PBEsol on HSE06 bands with spin–orbit coupling run on BeH2 (I-42d, No. 122) finished: spherically averaged electron mobility μn (300 K) = 196.6 cm² V⁻¹ s⁻¹, electron mobility in the ab plane at 300 K = 174.7 cm² V⁻¹ s⁻¹, electron mobility (∥ c, 300 K) = 240.3 cm² V⁻¹ s⁻¹, μe along the stress axis at 300 K = 174.7 cm² V⁻¹ s⁻¹, mean transverse electron mobility (⊥ to the loading axis, 300 K) = 207.5 cm² V⁻¹ s⁻¹, isotropically averaged hole mobility (T = 300 K) = 78.51 cm² V⁻¹ s⁻¹
PBEsol on HSE06 bands with spin–orbit coupling run on GaAl3N4 (R-3m) finished: spherically averaged electron mobility μn (300 K) = 464.6 cm² V⁻¹ s⁻¹, electron mobility in the ab plane at 300 K = 469.3 cm² V⁻¹ s⁻¹, electron mobility (∥ c, 300 K) = 455.2 cm² V⁻¹ s⁻¹, electron mobility (strain-plane average, 300 K) = 469.3 cm² V⁻¹ s⁻¹, μe at 300 K (⊥ strained plane) = 455.2 cm² V⁻¹ s⁻¹ [lab value: Al0.75Ga0.25N (alloy, P63mc): electron mobility 26 cm²/(V s) (film, doped, 5.6e+18 carriers per cm³, 295 K, Hall mobility, Hall effect), electron mobility 26 cm²/(V s) (film, 5.6e+18 carriers per cm³, n-type, Si-doped), electron mobility 23.3 cm²/(V s) (film, 8.1e+18 carriers per cm³, n-type, Si-doped)]